Calculated properties

| crystal | space group | case | theory | remark | result | measured |
|---|---|---|---|---|---|---|
| BeGa2O4 | P21/m | - | PET-OMat-S+D3(BJ) (machine-learned potential) | without LO-TO splitting | highest Γ-point phonon frequency 831 cm^-1 | - |
| InGaSeTe | Cm, #8 | +1.5% biaxial strain parallel to (100) | PBE+D3(BJ) | - | V/N 30.0 A^3/atom | - |
| silicon carbide (SiC) | P3m1, #156 | - | PBEsol | - | V/N 10.3 A^3/atom | SiC (R3m): volume = 10.35 Å³/atom (diffraction) |
| α-LiH2N | I-4, #82 | [001]–[110] shear strain: +1.5% | PBEsol | - | electron effective mass m* 0.55 m_e | - |
| Au3Ag2Sn | C2/m, #12 | - | AM05 | - | E_f -0.05 eV atom⁻¹ | - |
| In2O3 | Pbcn | - | HSE06@PBE | - | calculated Eg^dir 2.160 eV | In2O3 (bixbyite, Ia-3): band gap = 2.9 eV |
| BaSnO2S | P4/mmm, #123 | at p = 6 GPa | PBEsol | - | calculated band gap 0.00 eV | - |
| TiMoSe2 | P-3m1, #164 | - | PBE | - | cell length a 3.398 Å; cell parameter along the c axis 6.802 Å; mass density 7.367 g cm⁻³; average nearest-neighbor distance 2.589 Å | - |
| BaSr2Ti3O9 | P4/mmm, #123 | - | PBE | - | calculated band gap 1.76 eV | - |
| Sr2AlTaO6 | P4/mmm | - | PBE | - | V/N 12.4 A^3/atom | - |
| Ca2ZrRuO6 | C2/m, #12 | - | PBE | - | net magnetization 0.20 μB per atom | - |
| Cd5S2Se2Te | I-4m2, #119 | - | PBEsol | - | V/N 28.0 A^3/atom | - |
| Pb4Hg4S7Se | Cm, #8 | - | PBEsol | - | average distance from the Hg site to its 4 nearest neighbors 2.569 Å | - |
| kalsilite (KAlSiO4) | P63 | - | HSE06 | - | calculated band gap 6.36 eV | - |
| PbSi3Ge4 | Amm2, #38 | - | PET-OMat-S+D3(BJ) (machine-learned potential) | - | Hill shear modulus 33.45 GPa; Hill Young's modulus EH 84.05 GPa; Hill-averaged Poisson ratio 0.256; speed of sound (longitudinal, polycrystalline) 4.468 km/s; polycrystalline shear wave velocity 2.558 km/s; Debye temperature from elastic constants 294.9 K | - |
| Hg2CdSeTe2 | I-4m2, #119 | - | SevenNet-l3i5 (machine-learned potential) | - | frequency of the lowest Γ-point optical mode (negative values denote imaginary frequencies) 23.75 cm^-1 | - |
| tantalum disilicide (TaSi2) | P6222, #180 | fixed TaGe2 cell | PET-OMat-S (machine-learned potential) | without LO-TO splitting | highest Γ-point phonon frequency 343 cm^-1 | - |
| Cs2PbGeI6 | Fm-3m, #225 | - | r²SCAN+rVV10 | - | hole effective mass (harmonic mean over directions) 0.088 m_e | - |
| vacancy-ordered double perovskite Cs2SnCl6 | Fm-3m | +1.6% uniaxial strain along [001] | LDA | - | energy relative to the unstrained structure 0.419 meV per atom; σ (uniaxial, tension positive) 0.303 GPa | - |
| Pb3CdSe4 | R-3m, #166 | - | GFN1-xTB (tight binding) | - | V/N 25.7 A^3/atom | - |
| orthorhombic tridymite (silica) | C2221, #20 | - | PBE | doubtful | hole effective mass (harmonic mean over directions) 2.341 m_e | - |
| NiAs-type titanium monosulfide | - | +3% uniaxial strain parallel to [11-20] | PBEsol | - | frequency of the lowest Γ-point optical mode (negative values denote imaginary frequencies) 247.3 cm^-1 | - |
| B2 CaCd | Pm-3m | - | LAK | - | calculated band gap 0.00 eV | - |
| Li6TiCr2F18 | P-3m1, #164 | - | PBE+U | - | net magnetization 0.15 μB per atom | - |
| ScB3N4 | Imm2, #44 | at p = 3 GPa | r²SCAN+rVV10 | - | V/N 9.8 A^3/atom | - |
| FeNiSn2 | P6/mmm, #191 | at p = 6 GPa | PBEsol | - | volume change -4.274 % | - |
| Fe2PtNi | I4/mmm, #139 | - | PBEsol | doubtful | D(E) averaged from about 0.2 eV below to about 0.2 eV above EF 0.607 states/eV per atom; spin polarization around the Fermi energy -41.25 % | - |
| Mn2SO4 | P2/c, #13 | - | PBEsol | - | hole effective mass (harmonic mean over directions) 0.550 m_e; largest on-site spin moment 4.402 Bohr magnetons | - |
| W3MoS4Se4 | Pmm2, #25 | +2% equibiaxial strain in (010), other strain components zero | PBE+D3(BJ) | - | energy relative to the unstrained structure 11.55 meV per atom; mean in-plane normal stress in the tension-positive convention 4.933 GPa | - |
| Al3PAsSb | P3m1 | - | PBE | - | V/N 24.7 A^3/atom | - |
| Na2FBr | P4/mmm | - | PET-MAD-S 1.6 (machine-learned potential) | - | V/N 20.5 A^3/atom | - |
| Ga4Se3S | P3m1 | - | PET-OMAD-S+D3(BJ) (machine-learned potential) | - | V/N 22.2 A^3/atom | - |